Simulation summary

With MACE-MPA-0 (machine-learned potential), we obtain for tetragonal AgAuSn$_2$Sb$_2$ in P$\bar{4}$m2 a Hill-averaged shear modulus G$_H$ of 3.38 GPa, a modulus of elasticity (Hill average) of 9.95 GPa, a mixing energy relative to AgSnSb and AuSnSb in the F$\bar{4}$3m structure of 2.187 meV per atom, an isotropic Poisson ratio (VRH) of 0.471, a polycrystalline longitudinal elastic wave velocity v$_l$ of 2.774 km s⁻¹ and a shear sound speed (polycrystalline) of 0.650 km s⁻¹.
Calculations on the (110) facet of tetragonal TiIr$_4$Al$_5$ in P4/mmm (8.3 Å thick film) with mBEEF yield an electronic density of states near the Fermi level (within about 0.2 eV) of 0.496 states/eV per atom.
Calculations on Cd substituting for Pt in L12 Pt3Sn in Pm-3m (1 in 24) with HSE03 yield an electronic density of states near the Fermi level (within about 0.4 eV) of 0.226 states/eV per atom.
With PBEsol+SOC, we obtain for hexagonal U$_2$CuAuSn$_2$ in P$\bar{6}$m2 an electronic density of states near the Fermi level (within about 0.4 eV) of 1.564 states/eV per atom, a largest local magnetic moment (spin contribution) of 2.070 Bohr magnetons and a maximum absolute site-resolved orbital moment m$_{orb}$ of 1.112 Bohr magnetons.
Calculations on orthorhombic Zr$_3$TiTa$_2$Ge$_4$ in Amm2 with PET-OMat-S (machine-learned potential) yield an elastic Debye temperature θ$_D$ of 383.0 K.
With hybrid DFT (HSE06), we obtain for Sn substituting for Al in CoGa4Al in I4/mcm (1 in 4) a ΔE$_{sub}$ of 0.94 eV.
With hybrid DFT (HSE06), we obtain for a neutral Sc-on-Y antisite (site 2 of 4) in Y5Sc3 in P4mm (32-atom cell, Y-rich) (remark: doubtful: it includes the strain energy of another functional's geometry) a defect formation energy of -0.22 eV.
With DFT (r2SCAN), we obtain for the (100) surface of VMn2Al5 in I4/mmm (5.7 Å film) (remark: doubtful) a calculated electronic band gap of 0.00 eV.
With DFT (r2SCAN), we obtain for a neutral Cl interstitial defect (Cl$_{\mathrm{i}}$) in triclinic ZnN$_6$ in P1 (supercell of 28 atoms) a M$_{tot}$ per cell of 1 Bohr magnetons and a largest local magnetic moment (spin contribution) of 0.137 Bohr magnetons.
Calculations on scheelite SmVO$_4$ with DFT (r2SCAN) yield a volume per atom of 12.4 Å3/atom. Measurements on SmVO4 (I41/amd) find a volume of 13.89 Å³/atom (diffraction).
With r2SCAN+SOC, we obtain for a neutral Au-site vacancy (V$_{\mathrm{Au}}$) (4-fold site) in tetragonal La$_2$RhAu$_3$Zn$_4$ in P$\bar{4}$m2 (supercell of 30 atoms) an electronic density of states near the Fermi level (within about 0.4 eV) of 0.565 states/eV per atom.
With DFT (PBEsol), we obtain for BePbSb2 in I-42d a formation enthalpy of 0.15 eV/atom.